Calculated properties

## CuMg2V2O8 (P21/c)
r²SCAN results
K/μ: 1.84
longitudinal sound velocity v$_{L}$: 7.01 km s⁻¹
speed of sound (transverse waves): 3.94 km s⁻¹
average sound velocity: 4.38 km s⁻¹
T$_{D}$: 586 K
κ$_{min}$: 1.7 W m⁻¹ K⁻¹

## Cl5 Cs2 O1 U1 (#107)
r2SCAN+U results
energy above the convex hull: 27 meV/atom
calculated density: 3.91 g/cm^3

## Ga1 Sc5 Sn3 (#193)
r²SCAN results
unscreened plasma frequency: 2.38 eV
square root of the mean-square Fermi velocity: 2.24 ×10⁵ m/s
λ × ρ$_{0}$: 20.9 ×10⁻¹⁶ Ω m²
smallest principal plasma frequency: 1.97 eV
ħω_p (max): 3.04 eV
resistivity × MFP along the best axis: 13.3 ×10⁻¹⁶ Ω m²

## Cu2 Se1 (#96)
r²SCAN results
volume per atom: 16 Å³/atom
lab value: Cu2 Se1 (F-43m): volume 16.60 Å³/atom (diffraction)